Computed values

crystal, space group, case, method, remark, result, experiment
Sr₆ZrO₈, Fm3̄m, -, LDA, doubtful, harmonic average of the effective mass of holes over crystal directions 1.288 mₑ, -
CaWO4, I41/a, "+1.5% biaxial strain in the (001) plane, other dimensions held", HSE06, -, calculated smallest direct gap 5.728 eV, -
Tl₃SO₄F, P4̄3m, -, r2SCAN, -, harmonic average of the effective mass of holes over crystal directions 0.979 mₑ, -
LiKMoSe₄, I4̄, -, r2SCAN, -, average electron effective mass 1.85 mₑ, -
Ca2Ga3Si, Cm, -, BLYP, -, DOS within ~0.2 eV of E_F 0.381 states/eV per atom, -
ZrTaNb₂Ge₂, P4mm, -, AM05, -, DOS within ~0.4 eV of E_F 0.445 states/eV per atom, -
AuAt, F-43m, -, LAK, -, formation energy from the elements -0.3 eV per atom, -
V3HfCN3, I4mm, -, HSE06, -, formation energy from the elements -1.0 eV per atom, -
BeAl₂SiN₄, I4̄2m, -, HSE06, -, calculated smallest direct gap 4.714 eV, -
Mo₂Ru₄RhAl, R3̄m, -, PBEsol, -, elastic tensor component C33 463.8 GPa; elastic tensor component C44 102.0 GPa; isotropic Poisson ratio (VRH) 0.319; polycrystalline P-wave velocity 6.287 km/s; transverse wave speed c_T in a polycrystalline solid 3.243 km/s; Debye temperature Θ_D from the average sound velocity 448.7 K, -
NaAg4I5, I4/mmm, -, PET-OMat-S (machine-learned potential), -, modulus of rigidity (Hill average) 9.94 GPa; Young's modulus (Voigt–Reuss–Hill average) 26.69 GPa; elastic tensor component C11 40.15 GPa; elastic tensor component C12 20.48 GPa; elastic tensor component C13 21.96 GPa; elastic tensor component C33 45.09 GPa, -
monoclinic BaCO3, P21/m, -, MACE-MPA-0 (machine-learned potential), -, average volume per atom 17 Å³/atom, BaCO3 (Pnma): volume 15.22 Å³/atom (diffraction)
Mg₄AlSn, P4/mmm, -, PBEsol, -, lowest optical phonon frequency at Γ (imaginary shown as negative) 95.88 cm^-1, -
Ta₇Pt, I4/mmm, -, MACE-MPA-0 (machine-learned potential), -, elastic tensor component C44 76.86 GPa; isotropic Poisson ratio (VRH) 0.378; polycrystalline P-wave velocity 4.385 km/s; transverse wave speed c_T in a polycrystalline solid 1.942 km/s; Debye temperature Θ_D from the average sound velocity 250.0 K, -
ZrVRu₂, P4/mmm, -, PBEsol, -, DOS within ~0.4 eV of E_F 1.217 states/eV per atom; electron spin polarization in an energy window around E_F 29.42 %; maximum zone-centre vibrational frequency of the computational cell 284.7 cm^-1; maximum local spin moment 0.604 μB; mixing enthalpy with respect to Pm3̄m VRu and Pm3̄m ZrRu 109.6 meV atom⁻¹, -
BaSrCu₄O₄, I4̄m2, -, LDA, -, formation energy from the elements -1.5 eV per atom, -
Tl2MnCl5Br, I4mm, -, SCAN+rVV10, -, harmonic average of the effective mass of holes over crystal directions 1.350 mₑ; maximum local spin moment 2.948 μB, -
ordered In₀.₅Ga₀.₅Sb, R3m, -, PBEsol, -, lowest optical phonon frequency at Γ (imaginary shown as negative) 28.52 cm^-1, -
Cs2NaNbSe4, I-42m, -, PBEsol, -, harmonic average of the effective mass of holes over crystal directions 1.121 mₑ; modulus of rigidity (Hill average) 4.87 GPa; Young's modulus (Voigt–Reuss–Hill average) 13.27 GPa; elastic tensor component C11 38.75 GPa; elastic tensor component C12 5.88 GPa, -
indium monoxide, I4/mmm, at 8 GPa, HSE06, -, calculated band gap 2.2 eV, -
Ti4WRu3, I4/mmm, -, r2SCAN, -, crystallographic density D_x 9.545 g/cm^3; mean nearest-neighbour distance 2.671 Å; cell length a 4.362 Å; cell length c 12.41 Å; mean distance d_avg of the 8 nearest atoms from the Ti site 2.676 Å, -
InGa3NAs3, Pm, -, LDA, -, formation energy from the elements -0.2 eV per atom, -
MgPb₂Ge₂S₅, R3m, -, PBEsol, without LO-TO splitting, highest Γ-point phonon frequency 289 cm^-1, -
YScCd, I4mm, -, OFR2, -, calculated band gap 0.0 eV, -
Ir₅Si, Cmmm, -, r2SCAN, -, formation energy from the elements -0.1 eV per atom, -
Mo₃Rh₂Pt, P3m1, -, SevenNet-l3i5 (machine-learned potential), -, modulus of rigidity (Hill average) 56.14 GPa; Young's modulus (Voigt–Reuss–Hill average) 156.3 GPa; elastic tensor component C11 335.9 GPa; elastic tensor component C12 193.7 GPa; elastic tensor component C13 173.4 GPa; elastic tensor component C33 419.4 GPa, -
LaInF₆, R3̄, -, PBEsol, without LO-TO splitting, highest Γ-point phonon frequency 578 cm^-1, -
Ba₄CuAg₇, Fmm2, -, PBEsol, -, DOS within ~0.4 eV of E_F 0.442 states/eV per atom; modulus of rigidity (Hill average) 17.46 GPa; Young's modulus (Voigt–Reuss–Hill average) 45.74 GPa; maximum zone-centre vibrational frequency of the computational cell 150.9 cm^-1; mixing enthalpy with respect to P6/mmm BaAg₂ and P6/mmm BaCu₂ 5.265 meV atom⁻¹; isotropic Poisson ratio (VRH) 0.310, -
ZrW2N3, R32, -, SCAN, -, DOS within ~0.4 eV of E_F 0.350 states/eV per atom, -
Cu2AlGaTe4, I-4, -, PBEsol, -, calculated band gap 0.7 eV, "Cu2AlGaTe4 (alloy, I-42d): band gap 1.42 eV (nanostructure)"
Na2CaMgAs2, P-4m2, -, LAK, -, average volume per atom 26 Å³/atom, -
CuCNSe, P6₃mc, -, M08-HX, -, calculated smallest direct gap 5.106 eV, -